First-principles data

| Formula | Space group | Theory | E_form [eV atom⁻¹] | experiment |
|---|---|---|---|---|
| LiCrO2 (lithium chromite) | I41/amd | r2SCAN | -2.39 | - |
| Al2NdZn2 | I4/mmm | r2SCAN | -0.51 | - |
| V2O5 | I213 | r²SCAN+U | -2.22 | V2O5 (Pmmn): formation enthalpy -1551 kJ/mol (powder, 298 K, standard enthalpy quoted from the CRC Handbook) |
| NaBF4 (sodium borofluoride) | C2221 | PBE | -2.92 | NaBF4 (Cmcm): formation enthalpy -1774 kJ/mol (single crystal, 298 K) |
| CuSbF6 (cuprous hexafluoroantimonate) | R-3 | r²SCAN+rVV10 | -2.20 | - |
| CaCdSn | F-43m | r2SCAN | -0.50 | - |
| Si2O3F2 | I-42d | r2SCAN | -3.13 | - |
| Mn2Pb15Se3 | R-3m | r²SCAN+rVV10 | -0.19 | - |
| AgF8W | P21 | r²SCAN+U | -2.30 | - |
| F8Li6Mn3O2 | P-4m2 | r²SCAN+U | -2.82 | - |
| Li2MnSiO4 (dilithium manganese silicate) | I-4 | r²SCAN+U | -2.60 | - |
| Be2Cr3CuO12 | C2 | PBE | -1.80 | - |